First-principles data

AlSb (F-43m)
functional: r²SCANh
computed band gap: 1.91 eV
experiment: band gap 1.6 eV (sphalerite, 298 K)

Tl2SnS3 (#12), on the r2SCAN+rVV10 structure
functional: mTASK
computed band gap: 1.86 eV
experiment: band gap 1.44 eV (indirect)

hexagonal InGaO3 (P63/mmc), on the r2SCAN structure
functional: DD-RSH-CAM with spin-orbit coupling
computed band gap: 4.48 eV
experiment: InGaO3 (β-Ga2O3 type, C2/m): band gap 3.3 eV (approximate)

In2Te3 (Imm2), on the r2SCAN+rVV10 structure
functional: r²SCAN+rVV10's gap plus its shift to 300 K, by r²SCAN's harmonic phonons, and in part a learned potential's expansion of a structure that it relaxed and DFT didn't
computed band gap: 0.36 eV
experiment: In2Te3 (α, F-43m): band gap 1.12 eV (thermal gap, Hall effect)

α-trizinc diphosphide, on the r2SCAN structure
functional: HLE17
computed band gap: 1.01 eV
experiment: band gap 1.5 eV (300 K, direct)

Ag7PbP3S12 (#14), on the r2SCAN structure
functional: B3LYP
remark: it relaxed far from the starting structure
computed band gap: 3.04 eV
experiment: Ag7PbP3S12 (monoclinic): band gap 2.09 eV

scheelite-type barium molybdate(VI) (#88), on the r2SCAN structure
functional: B3LYP
computed band gap: 5.91 eV
experiment: optical gap 4.5 eV (scheelite, powder, ball-milled 5 h at 500 rpm, crystallite size 24 nm, UV-Vis absorption)

xenotime yttrium(III) phosphate
functional: revPBE
computed band gap: 5.87 eV
experiment: optical gap 8.55 eV (powder, 7 K, exciton peak in VUV luminescence excitation spectrum)